Compound	Symmetry	Case	Functional	Remark	Result	observed
Cl3 Cs1 Li2	#115	-	GGA-PBEsol	-	formation energy per atom -1.90 eV/atom	-
C1 La2 N1 Ni4 Sb2	#12	uniaxial strain ∥ [010]: +1.5%	GGA-PBEsol	-	average DOS within approximately ±0.2 eV of the Fermi level 0.749 states/eV per atom; strain energy 1.238 meV atom⁻¹; uniaxial normal stress (compression negative) 1.631 GPa	-
Ag2 Br6 Te1	#148	ordered, space group R-3, 33% unlike pairs	HSE06+D3(BJ)	-	calculated bandgap 0.00 eV	-
Zn3HfRh8	P3m1	-	PET-MAD-S 1.6 (machine-learned potential)	-	formation energy per atom -0.17 eV/atom	-
Ba1 Ge1 Ir1 O6	#149	+2% biaxial strain in (0001), no Poisson relaxation	MACE-MPA-0 (machine-learned potential)	-	strain energy 8.751 meV atom⁻¹; mean in-plane stress σ<sub>∥</sub> (positive = tensile) 4.429 GPa	-
Fe2PtNiN	P4/mmm	at 10 GPa	r2SCAN meta-GGA	-	total magnetic moment per atom 1.30 μ_B/atom	-
Au3 Co1 Zr2	#99	-	r2SCAN meta-GGA	-	mass density 12.96 g cm⁻³; nearest-neighbor distance averaged over all atoms 2.782 Å; a-axis lattice constant 3.513 Å; unit cell dimension c 8.643 Å; average distance from the Co site to its 10 nearest neighbors 2.826 Å	-
Ba2Au2HfS5	C2/m	-	r2SCAN+rVV10	doubtful: this method may have relaxed the cell to another structure than the given one	formation energy per atom -1.54 eV/atom	-
Cu2 In2 S3 Te1	#5	external pressure of 4 GPa	MACE-MPA-0+D3(BJ) (machine-learned potential)	-	volume 21.8 Å3/atom	-
Ca1 O3 Se1	#14	(010) in-plane biaxial strain of -1.5%	r2SCAN meta-GGA	-	calculated lowest direct bandgap 5.044 eV	-
SmAsSe	P4/nmm	-3.6% biaxial strain in the (001) plane, other dimensions held	GGA-PBEsol	-	calculated bandgap 0.00 eV	-
Ga2Al3AsSb4	Cm	-	DFT-LDA	-	calculated lowest direct bandgap 0.303 eV	-
Al1 Cu1 La1	#187	-	SevenNet-0 (machine-learned potential)	-	VRH shear modulus G 12.33 GPa; modulus of elasticity (Hill average) 34.39 GPa; C<sub>11</sub> 90.31 GPa; C<sub>12</sub> 65.12 GPa; C<sub>13</sub> 50.67 GPa; C<sub>33</sub> 46.82 GPa	-
wurtzite-stannite Cu<sub>2</sub>ZnGeSe<sub>4</sub>	-	with the lattice vectors of Cu<sub>2</sub>ZnSiSe<sub>4</sub>	r2SCAN meta-GGA	-	median optical transition energy 4.223 eV	-
bismuthinite (Bi<sub>2</sub>S<sub>3</sub>)	#62	(100) in-plane biaxial strain of +3%	r2SCAN+D3(BJ)	-	volume 25.9 Å3/atom	unstrained Bi2S3 (Pnma): volume = 25.35 Å³/atom (diffraction)
Fe7 Pt1	#123	-	OFR2	-	volume 11.9 Å3/atom	-
Al1 Mn5 Si2	#139	-	rVV10	-	formation energy per atom -0.25 eV/atom	-
K2 Se1 Sn1 Te1	#11	uniaxial strain ∥ [010]: +1.5%	r2SCANh	-	calculated lowest direct bandgap 1.680 eV	-
Pb3SeTe2	P-3m1	-	vdW-DF3-opt2	-	formation energy per atom -0.45 eV/atom	-
Ca2HgO3	P-3m1	-	GGA-PBEsol	-	effective mass of electrons 0.35 m0	-
Cu1 Mg7 O8	#166	external pressure of 15 GPa	r2SCAN meta-GGA	-	a-axis lattice constant 2.897 Å; unit cell dimension c 56.74 Å; mass density 4.368 g cm⁻³; nearest-neighbor distance averaged over all atoms 2.043 Å; minimum distance from O to its nearest neighbors 2.025 Å; first-shell O bond distance (max.) 2.077 Å	-
SrCaSn2O6	P4/mmm	-	rigid-ion Morse (force field)	-	volume 13.2 Å3/atom	-
Al2 Ta3 Zr1	#42	-	GGA-PBEsol	-	calculated bandgap 0.00 eV	-
Co1 O3 Zr1	#148	-	MACE-MPA-0 (machine-learned potential)	-	VRH shear modulus G 57.67 GPa; modulus of elasticity (Hill average) 154.2 GPa; C<sub>11</sub> 261.5 GPa; C<sub>12</sub> 145.4 GPa; C<sub>13</sub> 102.1 GPa; C<sub>33</sub> 214.1 GPa	-
Pt2Al	Pnma	+1.5% biaxial strain in the (100) plane	r2SCAN+rVV10	-	average DOS within approximately ±0.4 eV of the Fermi level 0.355 states/eV per atom	-
Cr1 Ir6 Zr1	#123	-	r2SCAN+SOC	-	average DOS within approximately ±0.2 eV of the Fermi level 0.747 states/eV per atom; maximum site-projected spin moment 2.407 μ_B; max. abs. orbital moment on a single atom 0.054 μ_B	-
Cu3 Zn4	#139	-	PET-MAD-S 1.6 (machine-learned potential)	-	lowest ω<sub>opt</sub>(Γ) (< 0 if imaginary) 86.66 cm-1	-
Hg1 Pb1 S1 Te1	#119	-	GGA-PBEsol	-	average DOS within approximately ±0.2 eV of the Fermi level 0.299 states/eV per atom	-
Cs3Tl2GaO6	C2/m	+1.5% biaxial strain in the (010) plane, other dimensions held	GGA-PBEsol	-	effective mass of electrons 0.27 m0	-
BeSnZnSe3	P3m1	-	HSE06 hybrid DFT	-	calculated bandgap 1.24 eV	-
Br6 Sb1 Sn1 Tl1	#149	-	DD-r2SCANH	-	calculated lowest direct bandgap 3.452 eV	-
B3 Cr5	#140	(001) in-plane biaxial strain of -0.75%	HSE06 hybrid DFT	-	volume 8.7 Å3/atom	unstrained B3 Cr5 (I4/mcm): volume = 9.91 Å³/atom (diffraction)